Calculated properties

According to r2SCAN+D3(BJ)-ATM, ZnSeF in #5 (under biaxial strain of +1.6% in the (001) plane) has a calculated E_gap of 1.7 eV.
At the DD-r2SCANH level, FrLiHgTeSe in #20 shows a calculated E_gap of 1.9 eV.
At the HSEsol level, ordered Ta0.75Nb0.25 in #225 shows a calculated E_gap of 0.0 eV.
According to rSCAN, ZrAuIn in #63 has a calculated E_gap of 0.0 eV.
According to HSE06, SrMgGa3 in #119 has a calculated E_gap of 0.0 eV.
At the HSE06 level, ordered Zr0.25Ti0.75N in #47 shows a calculated E_gap of 0.0 eV.
At the r2SCAN level, MnCuZn6 in P4/mmm shows a calculated E_gap of 0.0 eV.
At the r2SCAN level, NiIr5 in P-6m2 shows a calculated E_gap of 0.0 eV.
According to r2SCAN, NbAsO5 in #85 has a calculated E_gap of 3.7 eV.
Measurements on ZnSe (F-43m) find a band gap of 2.67 eV (zincblende). According to TPSSh, zinc-blende ZnSe in F-43m has a calculated E_gap of 2.2 eV.
According to PBEsol, CsMgH3 in R-3m has a calculated E_gap of 2.5 eV.
According to r2SCAN, Rb3BiSe4 in I-43m has a calculated E_gap of 1.0 eV.
According to WC, Ti2Pb in #63 has a calculated E_gap of 0.0 eV.
According to HSE06+D3(BJ), Sb4S3SeTe2 in #160 (sheared by +3.6% between the [11-20] and [1-100] axes) has a calculated E_gap of 0.3 eV.
At the LDA level, YSi2TaO8 in #119 shows a calculated E_gap of 3.5 eV.
Experimentally, unstrained ScBa2TaO6 (Fm-3m) has a band gap of 4.66 eV (powder, diffuse reflectance). According to RS-DDH, ScBa2TaO6 in #38 (in the ScPb2TaO6 lattice) has a calculated E_gap of 3.5 eV.